Simulation summary

According to DFT (PBEsol), HfZrTi2N4(11-20) [R-3m] (6.2 Å thick film) has a computed band-gap energy of 0.0 eV.
According to TASK, the (100) surface of SrBe2PAs [I4mm] (5.6 Å film) (remark: doubtful: the cells may differ in a second way, such as a distortion that only some of them made, so their differences needn't come from the stated change) has a computed band-gap energy of 0.7 eV.
At the GW (G0W0 from r2SCAN) level, Pb3SnSe4(110) [P4/mmm] (9.1 Å thick film) shows a computed band-gap energy of 0.9 eV.
At the DFT-LDA level, PtS2 (platinum disulfide) [C2/m] shows a computed band-gap energy of 0.8 eV. As measured, PtS2 (P-3m1) has a band gap of 0.95 eV.
At the PBEsol+DMFT level, Mn4Al3GaGe4 [I4mm] shows a computed band-gap energy of 0.0 eV.
At the r2SCAN+rVV10 level, a 2D sheet of SnCl2 (stannous chloride) [C2/m] (2-layer-thick film) shows a computed band-gap energy of 2.8 eV. Experimentally, bulk SnCl2 (Pnma) has a band gap of 3.9 eV.
According to HSE06+D3(BJ), 1T-tantalum disulfide has a computed band-gap energy of 0.0 eV.
At the HSE06 hybrid DFT level, a (110) film of Pd2AgGa (about 8 Å thick, with Cu for the outermost Ag) shows a computed band-gap energy of 0.0 eV.
At the HSE06 hybrid DFT level, CuZnBi(110) [F-43m] (6.6 Å thick film) shows a computed band-gap energy of 0.0 eV.
At the HISS level, CsUO3Br [P21/m] shows a computed band-gap energy of 4.4 eV.
According to DFT (PBEsol), Ru2Co11NiZn2 [I4/mmm] has a computed band-gap energy of 0.0 eV.
At the DFT-LDA level, Ba2SrV2O8 [R-3m] shows a computed band-gap energy of 3.7 eV.
At the HSE06 hybrid DFT level, Cs2SnCl2At2(100) [I4/mmm] (5.6 Å thick film) shows a computed band-gap energy of 3.2 eV.
At the r2SCAN meta-GGA level, GeSiO4 [P-421m] shows a computed band-gap energy of 3.9 eV.
At the r2SCAN meta-GGA level, Ag2InGaTe4 [I-42m] shows a computed band-gap energy of 0.2 eV. In the lab, AgGa0.5In0.5Te2 (alloy, I-42d) shows a band gap of 1.16 eV (film, 295 K, optical absorption edge).
According to HSE06 hybrid DFT, In5P3As2(100) [C2] (4.7 Å thick film) has a computed band-gap energy of 0.0 eV. Experimentally, In5P3As2 (alloy, F-43m) has a band gap of 0.93 eV (film, 4 K, photoluminescence).
According to r2SCAN meta-GGA, Hf2Nb3MoN6 [Amm2] has a computed band-gap energy of 0.0 eV.
At the HSE06@PBE level, the (11-20) face of LaLuO3 (lanthanum lutetium oxide) [P3m1] (5.6 Å thick film) shows a computed band-gap energy of 4.0 eV. Measurements on bulk LaLuO3 (perovskite, Pnma) find an optical gap of 5.6 eV.
At the HSE06 hybrid DFT level, UMn4P2(100) [P42/mnm] (10.4 Å thick film) (remark: doubtful) shows a computed band-gap energy of 0.0 eV.
According to DFT (PBEsol), Sr2Ir(110) [Fm-3m] (7.6 Å thick film) has a computed band-gap energy of 0.0 eV.
At the HSE06 hybrid DFT level, ScHfZrAl3 [Imm2] shows a computed band-gap energy of 0.0 eV.
At the HSE06 hybrid DFT level, a thin (100)-oriented layer of TiPd2Sn (~8 Å slab cut parallel to the {110} planes of the tetragonal parent structure) shows a computed band-gap energy of 0.0 eV.
According to DFT-LDA, AgBi2S3Cl(010) [P21/m] (9.9 Å thick film) has a computed band-gap energy of 1.1 eV.
According to DFT (PBEsol), La3IrPd2Sn3(10-10) [P-62m] (19.6 Å thick film) has a computed band-gap energy of 0.0 eV.
According to HSE12s, WTi2VC4(11-20) [R3m] (6.0 Å thick film) has a computed band-gap energy of 0.0 eV.
According to WC, Na2LiTeF [P4/mmm] has a computed band-gap energy of 2.3 eV.
At the r2SCAN+rVV10 level, the (010) surface of Co2Pt2NiAl [C2/m] (5.5 Å film) shows a computed band-gap energy of 0.0 eV.
According to HISS+SOC, CsNaHgTe2(100) [I-4m2] (9.5 Å thick film) has a computed band-gap energy of 1.6 eV.
According to r2SCAN meta-GGA, InAl2AsSb2(010) [Imm2] (19.4 Å thick film) has a computed band-gap energy of 1.0 eV.
At the HISS level, RbGaSbH(11-20) [P3m1] (4.4 Å thick film) shows a computed band-gap energy of 1.9 eV.
At the r2SCAN meta-GGA level, AcOH [F-43m] shows a computed band-gap energy of 4.1 eV.
According to optB86b-vdW, L21 TiPd2Al has a computed band-gap energy of 0.0 eV.